First-principles data

compound, space group, system, method, computed band gap E_g [eV], measured
tin dioxide (SnO₂), C2/m, -, HSE06 hybrid DFT, 2.97, SnO2 (P42/mnm): band gap = 3.5 eV (n-type electrode)
Ag₂F₆V, P1̄, -, r2SCAN+U, 1.22, -
CrWMo2O6, R3, -, r2SCAN+U, 2.36, -
AgBiSr, P6₃/mmc, -, HSE06 hybrid DFT, 0.00, -
AlCaLuO₄, I4mm, -, HSE06 hybrid DFT, 5.47, -
I₉Rb₃Sn₂, P3m1, -, r2SCAN+rVV10, 0.00, -
Br₂H₂NSe₃, P1̄, -, r2SCAN+D4, 1.70, -
rocksalt lead selenide, -, -, HSE06 with spin-orbit coupling, 0.15, band gap = 0.28 eV (direct)
AsOs₃ReSi₃, R3, -, HSE06 hybrid DFT, 1.12, -
BiLaPd, P6₃/mmc, -, HSE06 hybrid DFT, 0.00, "BiLaPd (F-43m): band gap = 0.05 eV (polycrystal, Arrhenius slope of high-temperature resistivity)"
BaCo₂O₅Sr, P4/mbm, -, r2SCAN+U, 1.84, -
FN₃TeZr₃, Cmcm, -, r2SCAN meta-GGA, 1.34, -
BBe₂CN, P6₃/mmc, -, DD-r2SCANH, 2.55, -
ditantalum nitride (Ta₂N), P3̄1m, -, r2SCAN meta-GGA, 0.00, "Ta2N (phase not stated): band gap = 0 eV (metallic, no gap)"
Li₂Se₃Sn, P3̄1m, -, DD-r2SCANH with spin-orbit coupling, 1.45, -
Ba₂BiLaO₆, R3̄, -, r2SCANh, 3.65, "Ba2BiLaO6 (phase not stated): optical gap = 1.77 eV (powder, diffuse reflectance)"
ilmenite-type MgMnO₃, -, -, HSE06 hybrid DFT, 4.29, -
BiLiRa, P6₃/mmc, -, r2SCAN+rVV10, 0.84, -
Na2AgPO4, I-42m, -, HSE06 hybrid DFT, 3.38, -
Ca₂GaLa, I4/mmm, -, r2SCAN meta-GGA, 0.00, -
CIPS (CuInP₂S₆), Cc, -, DFT (PBE), 1.45, -
LaOS, Cmce, -, HSE06 hybrid DFT, 2.44, "band gap = 2.56 eV (powder, diffuse reflectance)"
B₈TaW, P6̄m2, -, r2SCAN meta-GGA, 0.00, -
ditellurium chloride (Te₂Cl), Pnma, no spin, HSEsol, 1.68, -